{"formula": "Ti3CuAl2", "sg": "P4/mmm", "xc": "PBEsol", "remark": "without LO-TO splitting", "highest optical phonon frequency at Γ [cm⁻¹]": 320}
{"formula": "MoIrGeSi", "sg": "Cmmm", "xc": "SevenNet-l3i5 (machine-learned potential)", "remark": "without LO-TO splitting", "highest optical phonon frequency at Γ [cm⁻¹]": 383}
{"formula": "TiAg5", "sg": "P-62m", "xc": "PBEsol", "remark": "without LO-TO splitting", "highest optical phonon frequency at Γ [cm⁻¹]": 209}
{"formula": "Li2GeSe3", "sg": "Imm2", "case": "under biaxial strain of +2% in the (001) plane", "xc": "HSE06", "remark": "without LO-TO splitting", "highest optical phonon frequency at Γ [cm⁻¹]": 353}
{"formula": "Ba3SnS4O", "sg": "R3m", "xc": "r2SCAN", "remark": "doubtful: two programs disagree under PBEsol; without LO-TO splitting", "highest optical phonon frequency at Γ [cm⁻¹]": 594}
{"formula": "KNaCdSnS4", "sg": "I-4", "xc": "PBEsol", "remark": "without LO-TO splitting", "highest optical phonon frequency at Γ [cm⁻¹]": 349}
{"formula": "Rb2CdF6", "sg": "Fm-3m", "xc": "LDA", "remark": "without LO-TO splitting", "highest optical phonon frequency at Γ [cm⁻¹]": 472}
{"formula": "K2SrSnTe4", "sg": "I-42m", "xc": "HSE06", "remark": "without LO-TO splitting", "highest optical phonon frequency at Γ [cm⁻¹]": 184}
{"formula": "PbCl2", "sg": "P21/m", "case": "+1.5% biaxial strain in the (100) plane", "xc": "r2SCAN", "remark": "without LO-TO splitting", "highest optical phonon frequency at Γ [cm⁻¹]": 190}
{"formula": "TiSi4C5", "sg": "I-4", "case": "under biaxial strain of +3.6% in the (001) plane", "xc": "PBEsol", "remark": "without LO-TO splitting", "highest optical phonon frequency at Γ [cm⁻¹]": 772}
{"formula": "HfMoS3Te", "sg": "P3m1", "case": "at 3 GPa", "xc": "rVV10", "remark": "without LO-TO splitting", "highest optical phonon frequency at Γ [cm⁻¹]": 418}
{"formula": "BeCu2BrCl3", "sg": "Cm", "case": "(010) biaxial strain, ε∥ = -2.4%, ε⊥ = 0", "xc": "r2SCAN", "remark": "without LO-TO splitting", "highest optical phonon frequency at Γ [cm⁻¹]": 553}
{"formula": "MoPt5", "sg": "Cmmm", "xc": "EAM (force field)", "remark": "without LO-TO splitting", "highest optical phonon frequency at Γ [cm⁻¹]": 177}
{"formula": "CdIn2GeAs4", "sg": "I-42m", "xc": "PBEsol", "remark": "without LO-TO splitting", "highest optical phonon frequency at Γ [cm⁻¹]": 250}
{"formula": "tetragonal PbTiO3", "sg": "P4mm", "case": "under biaxial strain of +1% in the (100) plane", "xc": "PBEsol", "remark": "without LO-TO splitting", "highest optical phonon frequency at Γ [cm⁻¹]": 690, "observed": "unstrained PbTiO3 (tetragonal perovskite, P4mm): highest zone-centre phonon = 626.8 cm⁻¹ (ceramic, 300 K, unpolarised Raman)"}
{"formula": "NbSiSb", "sg": "P4/nmm", "xc": "optB88-vdW", "remark": "without LO-TO splitting", "highest optical phonon frequency at Γ [cm⁻¹]": 361}